r2SCAN run on trigonal Mg₂SiO₄ (P-3m1, No. 164), -2.4% equibiaxial strain in (0001) finished: mean electron effective mass = 0.42 electron masses
PBEsol run on LiZn2ScO4 (I-42m) finished: formation energy = -2.20 eV per atom
PBEsol run on tetragonal Sr₂IrO₄ (I4/mmm, No. 139) (remark: doubtful) finished: volume = 13.6 Å³ per atom [measured: Sr2IrO4 (I41/acd): volume 13.89 Å³/atom (diffraction)]
HSE06+D3(BJ) run on triclinic C₂₄H₂₂N₂O₄ (P-1, No. 2), at 1.5 gigapascals finished: volume = 8.2 Å³ per atom [measured: C24H22N2O4 (P-1) at ambient pressure: volume 9.49 Å³/atom (293 K, diffraction)]
r2SCAN run on monoclinic RbAlP (C2/m, No. 12) finished: volume = 25.9 Å³ per atom
PET-OMat-S (machine-learned potential) run on tetragonal TiTaRu₂Al₄ (P4mm, No. 99) finished: shear modulus (Hill average) = 56.37 GPa, Young's modulus (Hill average) = 146.1 GPa, elastic constant C11 = 178.0 GPa, elastic constant C12 = 84.89 GPa, elastic constant C13 = 92.75 GPa, elastic constant C33 = 174.7 GPa
r2SCAN run on orthorhombic Ba₃Pd₂Ag₂ (Immm, No. 71) finished: formation energy = -0.43 eV per atom
r2SCAN run on tetragonal SrMg₄Ge₃ (P4/mmm, No. 123) finished: formation energy = -0.46 eV per atom
PET-OMat-S (machine-learned potential) run on tetragonal HfPtIn₅ (P4/mmm, No. 123) finished: bulk modulus = 76 GPa
r2SCAN run on cubic CdHg₃S₄ (P-43m, No. 215), lattice parameters set to MgHg₃S₄ values finished: Poisson's ratio (Hill average) = 0.407, longitudinal speed of sound in a polycrystal = 3.504 km/s, transverse speed of sound in a polycrystal = 1.387 km/s, elastic Debye temperature = 159.7 K
r2SCAN+D3(BJ) run on monoclinic C₁₆F₈I₂ (P2₁/c, No. 14), at 2 gigapascals finished: lattice constant a = 11.77 Å, lattice constant b = 4.847 Å, lattice constant c = 13.36 Å, density = 2.861 g/cm³, mean distance to the nearest neighbour = 1.376 Å, shortest distance from C to its first shell of neighbours = 1.217 Å [measured: C16F8I2 (P21/c): a = 11.826, b = 5.078, c = 14.472 Å (single crystal, 123 K, single-crystal X-ray diffraction, on the paper's own axes)]
r2SCAN+rVV10 run on orthorhombic TiSnSe₄ (Imm2, No. 44) finished: calculated smallest direct gap = 0.515 eV
PET-OMAD-S+D3(BJ) (machine-learned potential) run on SnSc6Te10 (R-3m), +1.5% biaxial strain in the (0001) plane finished: energy relative to the unstrained cell = 3.100 meV/atom, mean in-plane stress, positive in tension = 1.200 GPa
r2SCAN run on tetragonal CeCoNiAs₂ (P4/nmm, No. 129) finished: density = 8.485 g/cm³, mean distance to the nearest neighbour = 2.498 Å, lattice constant a = 4.171 Å, lattice constant c = 9.169 Å, mean distance from the Ce site to its 18 nearest neighbours = 3.167 Å
r2SCAN run on orthorhombic BaBiCuTe₂Se (Cmc2₁, No. 36) finished: volume = 30.9 Å³ per atom
LDA run on orthorhombic Li₈ZrSnO₈ (Amm2, No. 38) (remark: doubtful: it includes the strain energy of another functional's geometry) finished: formation energy = -2.37 eV per atom
r2SCAN run on monoclinic Ge₂SeTe (Cm, No. 8) (remark: doubtful) finished: hole mass (harmonic mean over directions) = 0.224 m_e
PET-OMat-S (machine-learned potential) run on tetragonal NiAuCu₂In₈ (I4/mmm, No. 139) finished: shear modulus (Hill average) = 25.13 GPa, Young's modulus (Hill average) = 66.01 GPa, elastic constant C11 = 89.38 GPa, elastic constant C12 = 44.60 GPa, elastic constant C13 = 42.27 GPa, elastic constant C33 = 92.79 GPa
MS0 run on tetragonal Pb₃CdS₄ (I4/mmm, No. 139) finished: calculated band gap = 0.00 eV
MS-B86bl run on tetragonal Sc₂NiGa (P4/mmm, No. 123) finished: volume = 17.5 Å³ per atom
LDA+U run on Ba3Ti2O7 (Imm2), -3% biaxial strain in the (010) plane finished: calculated smallest direct gap = 2.428 eV
HSE06 run on full-Heusler MnRu₂Sb finished: volume = 14.9 Å³ per atom
SCAN+rVV10 run on phi-AgIn₂ (I4/mcm, No. 140), -1.5% [001] uniaxial strain finished: density of states within about 0.2 eV of the Fermi level = 0.387 states/eV per atom
r2SCAN run on trigonal Co₅Al₃ (P3m1, No. 156) (remark: doubtful) finished: elastic constant C44 = 53.89 GPa, Poisson's ratio (Hill average) = 0.344, longitudinal speed of sound in a polycrystal = 5.923 km/s, transverse speed of sound in a polycrystal = 2.892 km/s, elastic Debye temperature = 421.3 K